{"formula": "tetragonal Mo8 Ta1", "sg": "I4/mmm, tetragonal", "case": "P = 4.5 GPa", "xc": "MACE-MPA-0 (machine-learned potential)", "average volume per atom [Å^3/atom]": 16}
{"formula": "In4Al2Sb3As3", "sg": "P-4m2", "case": "+1.2% biaxial strain in the (001) plane", "xc": "DFT (r2SCAN)", "a [Å]": 4.433, "unit-cell edge length c [Å]": 18.38, "density [g/cm3]": 5.072, "mean distance to the closest neighbouring atom [Å]": 2.656, "shortest bond length from Sb to its first coordination sphere [Å]": 2.673, "d_max from Sb to its first coordination shell [Å]": 2.803}
{"formula": "monoclinic Ag2 Ce1 K2 S4", "sg": "C2/m, monoclinic", "case": "ε = -4.5% along [001], all other strain components zero", "xc": "DFT (r2SCAN)", "mean distance to the closest neighbouring atom [Å]": 2.678, "shortest bond length from Ce to its first coordination sphere [Å]": 2.758, "d_max from Ce to its first coordination shell [Å]": 2.767}
{"formula": "RuRhCo6", "sg": "Pmm2", "case": "+1% biaxial strain in the (001) plane", "xc": "DFT (PBEsol)", "net magnetization [μ_B/atom]": 1.1}
{"formula": "tetragonal Co1 Mn4 V4", "sg": "I4/mmm, tetragonal", "xc": "DFT (r2SCAN)", "remark": "doubtful", "average volume per atom [Å^3/atom]": 13}
{"formula": "tetragonal Ge1 Li2 Mg1 Te4", "sg": "I4̄, tetragonal", "xc": "DFT (PBEsol)", "lowest optical phonon frequency at Γ (imaginary shown as negative) [cm⁻¹]": 34.86}
{"formula": "cubic Ba2 Ir1 O6 Zn1", "sg": "Fm3̄m, cubic", "xc": "DFT (r2SCAN)", "net magnetization [μ_B/atom]": 0.3}
{"formula": "Te", "sg": "P3121", "case": "+2.4% uniaxial strain along [0001]", "xc": "PBEsol+D3", "remark": "doubtful: it relaxed to a cell whose proportions differ from the given one's by over 8%", "average volume per atom [Å^3/atom]": 31, "expt.": "unstrained Te (P3221): volume = 33.77 Å³/atom (diffraction)"}
{"formula": "CaFeBi2O6", "sg": "R3", "xc": "DFT (PBEsol)", "ΔE_f [eV/atom]": -1.6}
{"formula": "tetragonal Cr1 Pd1 Pt1 Rh1", "sg": "P4mm, tetragonal", "case": "(100)-plane biaxial strain: +1.5%", "xc": "DFT (PBEsol)", "density of states within about 0.4 eV of the Fermi energy [states/eV per atom]": 1.013, "largest atomic spin magnetic moment [μ_B]": 1.665, "total energy per atom referenced to zero strain [meV/atom]": 9.469, "average of the two in-plane principal stresses (tension taken as positive) [GPa]": 6.977}
{"formula": "triclinic Cr1 Nb1 Pt14", "sg": "P1̄, triclinic", "xc": "HSE12s", "density of states within about 0.4 eV of the Fermi energy [states/eV per atom]": 0.680, "spin polarisation of the electronic states near the Fermi level [%]": 19.52, "largest atomic spin magnetic moment [μ_B]": 3.538}
{"formula": "hexagonal Ge1 Hf1", "sg": "P6₃/mmc, hexagonal", "xc": "DFT (PBEsol)", "remark": "doubtful: two programs disagree under PBEsol", "average volume per atom [Å^3/atom]": 20}